Calculations on MoNb6Ge3B8 (space group P3m1) with r²SCAN yield a volume of 11.7 Å^3/atom.
Calculations on Zn2NH2Br3 (space group Pc) with r2SCAN+rVV10 yield a volume of 19.4 Å^3/atom.
Calculations on ZnY2Si3 (space group P-6m2) with GGA-PBEsol yield a volume of 18.5 Å^3/atom.
Calculations on Ti2TaGe (space group P4/mmm) with r²SCAN yield a volume of 16.4 Å^3/atom.
With HSE, we obtain for HgSrS2 (space group R-3m) a volume of 34.2 Å^3/atom.
Calculations on HfSiTe (space group P4/nmm) with rev-vdW-DF2 yield a volume of 21.9 Å^3/atom. As measured, it has a volume of 21.84 Å³/atom (diffraction).
With r²SCAN, we obtain for CdCuKS2 (space group I-4m2) a volume of 22.3 Å^3/atom.
With GGA-PBEsol, we obtain for SrIrGe3 (space group I4mm) a volume of 19.9 Å^3/atom.
With r²SCAN, we obtain for In3Zr (space group Pm-3m) a volume of 22.4 Å^3/atom.
Calculations on TlPO2F2 (space group I41) with r²SCAN yield a volume of 17.3 Å^3/atom.
With r²SCAN, we obtain for InScTe2 (space group R-3m) a volume of 30.8 Å^3/atom.
Calculations on Zn2NH2F3 (space group C2) with r2SCAN+rVV10 yield a volume of 9.7 Å^3/atom.